When Ba2Ca2As2O in I4/mmm is calculated with DFT-r2SCAN, the crystal density is 4.58 g/cm3, the E_hull (compound itself excluded from the hull) is -63 meV per atom and the cohesive energy (E_coh) is 4.37 eV/atom. When Ca3Al2P4 in C2/c is calculated with diffusion Monte Carlo on cohesion (with LDA's fixed nodes, against r²SCAN), the DMC correction to E_coh is -0.16 eV/atom. When CuNb2S4 in P3m1 is calculated with r²SCAN+rVV10, the net magnetization is 0.0 μB per atom. When Fe9O10 in P-1 is calculated with r²SCAN+U+rVV10, the crystal density is 5.60 g/cm3 and the E_hull (compound itself excluded from the hull) is 35 meV per atom. When L12 Cu3Au is calculated with DFT-r2SCAN, the ΔH_f is 0.0 eV/atom. Experiment gives it a formation enthalpy of -28.45 kJ/mol (quoted from Orr). When Ti4SiN2 in Cmcm is calculated with DFT-r2SCAN, the atomic volume is 12 Å^3/atom. We ran r²SCAN+rVV10 on Mg2P2Se6 in R-3 and found that its atomic volume is 24 Å^3/atom. As measured, Mg2P2Se6 (R-3) has a volume of 23.91 Å³/atom (diffraction). When BaB2Se6 in Cmce is calculated with HSE06+D3, the calculated smallest direct gap is 2.57 eV, the crystal density is 4.94 g/cm3 and the E_hull (compound itself excluded from the hull) is 11 meV per atom. We ran DFT-r2SCAN on Sr2HfRuO6 in P21/c and found that its ΔH_f is -2.8 eV/atom. When the (011) surface of B in Pnnm is calculated with DFT-r2SCAN, the surface energy γ is 2.6 J m-2. When NbVCr in Imma is calculated with PBEsol+DMFT at 600 K with a fixed double counting, paramagnetic, the DMFT spectral gap in the paramagnetic state is 0.0 eV, the correlation-induced mass enhancement calculated with DMFT is 1.20, the Sommerfeld coefficient γ per formula unit from DMFT is 4.2 mJ/(mol K²), the max. local √⟨m_z²⟩ (DMFT) is 2.00 Bohr magnetons and the maximum single-axis long-lived local moment of the paramagnetic phase from DMFT is 0.10 Bohr magnetons. When L11 PdAg in R-3m is calculated with the RPA on the volume (on r²SCAN's orbitals), the volume in the random-phase approximation is 15.87 Å^3/atom. When the Ba2CaSi4B2O14(101) surface in I-42m is calculated with DFT-r2SCAN, the surface energy γ is 1.1 J m-2. When Ca3Mn2O7 in Cmc2_1 is calculated with r²SCAN+U, the crystal density is 4.28 g/cm3 and the E_hull (compound itself excluded from the hull) is 5 meV per atom. We ran r²SCAN+DMFT at 600 K with a fixed double counting on V3Co20B6 in Fm-3m and found that its minimum of the magnetic-ion character at the VBM and at the CBM (DMFT, 0 if gapless or if the gap is set by a wide band) is 0.00 % and its mean persistent Co moment (DMFT) is 0.31 Bohr magnetons. When Ta3GaSi in Pmc2_1 is calculated with DFT-r2SCAN, the net magnetization is 0.0 μB per atom. When PbZrO4 in I4_1/a is calculated with DFT-HSE06, the calculated smallest direct gap is 2.97 eV. When RbLiCdO2 in C2/m is calculated with DFT-r2SCAN, the net magnetization is 0.0 μB per atom. We ran r²SCAN+U on Cu5V2O10 in P-1 (remark: the magnetic order is undecided) and found that its largest local moment is 0.70 Bohr magnetons, its volume magnetization μ_0M is 0.00 T and its ferromagnetic stabilization energy relative to the lowest competing magnetic order is -19 meV per magnetic atom. We ran DFT-r2SCAN on Cu4GaSn in Cmcm and found that its calculated E_g is 0.0 eV. We ran diffusion Monte Carlo on cohesion (with LDA's fixed nodes, against r²SCAN) on BaSrCa2Si2O8 in P-3 and found that its DMC correction to E_coh is -0.05 eV/atom. We ran r²SCAN+rVV10 on La4AsTe7 in P-4m2 and found that its shear modulus μ is 32 GPa and its E-modulus is 81 GPa. We ran DFT-r2SCAN on TiGeSi in C2/c and found that its shear modulus μ is 105 GPa and its E-modulus is 251 GPa. When GeV4Te4S4 in F-43m (spins: c) is calculated with r²SCAN with spin-orbit coupling, the E_g (r2SCAN+SOC) is 0.08 eV. When Sr2GeS4 in P21/m is calculated with DFT-r2SCAN, the shear modulus μ is 15 GPa and the E-modulus is 39 GPa. When V4Al2CN in P-3m1 is calculated with DFT-r2SCAN, the ΔH_f is -0.7 eV/atom. When LuGa(BO3)2 in R-3 is calculated with DFT-r2SCAN, the shear modulus μ is 88 GPa and the E-modulus is 228 GPa. We ran DFT-r2SCAN on Gd5Pt3 in P6_3/mcm and found that its crystal density is 11.46 g/cm3, its E_hull (compound itself excluded from the hull) is 38 meV per atom, its cohesive energy (E_coh) is 5.62 eV/atom and its N(E_F) is 0.78 per eV per atom. We ran DFT-r2SCAN on BiAlTeO6 in P312 and found that its shear modulus μ is 77 GPa and its E-modulus is 199 GPa. When the (121) surface of ZrVMo in Imma is calculated with DFT-r2SCAN, the work function Φ is 3.8 eV. When Fe6CoGe in R-3m is calculated with r²SCAN, harmonic, the r2SCAN wavenumber of the lowest Γ-point optical phonon (negative when imaginary) is 139 cm^-1, the highest Γ-point phonon frequency without LO-TO splitting (r2SCAN) is 298 cm^-1, the r2SCAN frequency of the softest cell-doubling mode (imaginary shown as negative) is 70 cm^-1, the r2SCAN imaginary soft-mode frequency (most negative value, 0 if none) is 0 cm^-1, the phonon cutoff frequency from r2SCAN is 309 cm^-1 and the r²SCAN mean phonon frequency is 217 cm^-1. When Ni6GaSn in P4/mmm is calculated with DFT-r2SCAN, the bulk elastic modulus is 193 GPa.